Computed values

## Zn₇S₄Se₃ in R3m, Te_Se (site 1 of 3), 1 out of 9
HSE12s results
calculated widest gap near the Fermi level: 2.397 eV
calculated gap between filled and empty levels: 2.397 eV

## GaRuSr₄O₈ in Cmmm, Na_Sr (site 2 of 2), dopant: Na, 12.5%
DFT-PBEsol results
remark: not the ground state
calculated widest gap near the Fermi level: 1.266 eV
calculated gap between filled and empty levels: 0.000 eV

## CsBr₃ in Pnma, I_Br (4-fold site), 1 out of 24
hybrid DFT (HSE06) results
calculated widest gap near the Fermi level: 3.373 eV
calculated gap between filled and empty levels: 3.373 eV

## Ca₂KO₆I in R3, Ba_K, 1 out of 4
MGGAC results
calculated widest gap near the Fermi level: 3.270 eV
calculated gap between filled and empty levels: 0.000 eV

## Mg3VO4 in Cmmm, Ca substituting for Mg (site 1 of 2), 1 in 12
DFT (r2SCAN) results
calculated widest gap near the Fermi level: 1.237 eV
calculated gap between filled and empty levels: 1.237 eV

## Mg2STe in I-42d, neutral Te-on-S antisite, 32-atom cell
DFT (r2SCAN) results
calculated widest gap near the Fermi level: 2.875 eV
calculated gap between filled and empty levels: 2.875 eV

## AgSbS₂ in Pnma, P_Sb, 1 out of 8
DFT (LDA) results
calculated widest gap near the Fermi level: 1.096 eV
calculated gap between filled and empty levels: 1.096 eV
expt.: undoped AgSbS2 (miargyrite, monoclinic, Cc): band gap 1.72 eV (powder, diffuse reflectance spectroscopy)

## Ga₂In₃Sc₃N₈ in Cm, V_Ga (q = 0) (5-fold site), calculated in a cell of 48 atoms
DFT-PBEsol results
remark: doubtful: the moment doesn't fit the electron count, so bands are partly filled on this k-mesh
calculated widest gap near the Fermi level: 1.541 eV
calculated gap between filled and empty levels: 0.000 eV

## In2Ga3Al3N8 in R3m
LDA (VWN) results
calculated widest gap near the Fermi level: 1.281 eV
calculated gap between filled and empty levels: 1.281 eV

## BiCu₂YO₂Se₂ in P4mm, La_Y, 1 out of 4
r2SCAN+D3(BJ) results
calculated widest gap near the Fermi level: 0.836 eV
calculated gap between filled and empty levels: 0.836 eV

## ordered Mg₀.₅Hg₀.₅S in I4̄2d, Br_S, 1 out of 16
DFT (r2SCAN) results
calculated widest gap near the Fermi level: 1.658 eV
calculated gap between filled and empty levels: 0.000 eV

## Ba₂TeS₄ in P2₁/m, Se_S (site 1 of 3), 1 out of 16
PBE0 results
calculated widest gap near the Fermi level: 2.828 eV
calculated gap between filled and empty levels: 2.828 eV

## Tl₂LaRbI₆ in R3, Pb_Tl (site 1 of 2), 1 out of 6
DD-RSH-CAM results
calculated widest gap near the Fermi level: 2.620 eV
calculated gap between filled and empty levels: 1.654 eV
net spin moment of the cell: 1 μB
largest spin moment on one atom: 0.385 μB

## Cu₂MgSiSSe₃ in Cm
hybrid DFT (HSE06) results
calculated widest gap near the Fermi level: 2.243 eV
calculated gap between filled and empty levels: 2.243 eV

## TaGaO₄ in Cmmm, S_O (next to 1 Ga and 2 Ta), 1 out of 16
hybrid DFT (HSE06) results
calculated widest gap near the Fermi level: 3.050 eV
calculated gap between filled and empty levels: 3.050 eV
expt.: undoped TaGaO4 (P2/c): band gap 4.61 eV (powder, diffuse reflectance)

## BaLi₂SiTe₄ in I4̄2m
DSH results
calculated widest gap near the Fermi level: 1.779 eV
calculated gap between filled and empty levels: 1.779 eV

## TaLa₂N₃O in Immm, V_N (q = 0) (next to 2 Ta), calculated in a cell of 35 atoms
hybrid DFT (HSE06) results
calculated widest gap near the Fermi level: 1.455 eV
calculated gap between filled and empty levels: 0.000 eV

## AlBN₂ in C222, (110) biaxial strain ε = +3% (a {100} plane of the underlying cubic structure)
hybrid DFT (HSE06) results
calculated widest gap near the Fermi level: 3.620 eV
calculated gap between filled and empty levels: 3.620 eV

## VGeO4 in I-4, neutral V vacancy, 30-atom cell
hybrid DFT (HSE06) results
calculated widest gap near the Fermi level: 2.152 eV
calculated gap between filled and empty levels: 2.152 eV
net spin moment of the cell: 0.000 μB
largest spin moment on one atom: 0.000 μB

## Pb₇SSe₅Te in Cm
BEEF-vdW results
calculated widest gap near the Fermi level: 0.524 eV
calculated gap between filled and empty levels: 0.524 eV

## ordered Mg₀.₂Zn₀.₈Te in I4̄m2, Cd_Zn (site 1 of 2), 1 out of 12
DSH results
calculated widest gap near the Fermi level: 2.707 eV
calculated gap between filled and empty levels: 2.707 eV

## GaN
r2SCAN-L results
calculated widest gap near the Fermi level: 2.037 eV
calculated gap between filled and empty levels: 2.037 eV
expt.: band gap 3.39 eV (300 K)

## Sn₂ZnMgAs₄ in I4̄, Si_As, 1 out of 16
hybrid DFT (HSE06) results
calculated widest gap near the Fermi level: 0.660 eV
calculated gap between filled and empty levels: 0.000 eV

## Mg₂SiO₄ in Cmc2₁, Cd_Si, 1 out of 10
DFT (r2SCAN) results
calculated widest gap near the Fermi level: 5.198 eV
calculated gap between filled and empty levels: 0.070 eV
expt.: undoped Mg2SiO4 (forsterite, Pnma): optical gap 7.5 eV (single crystal, onset of absorption, possibly excitonic, band gap may be higher, optical transmission)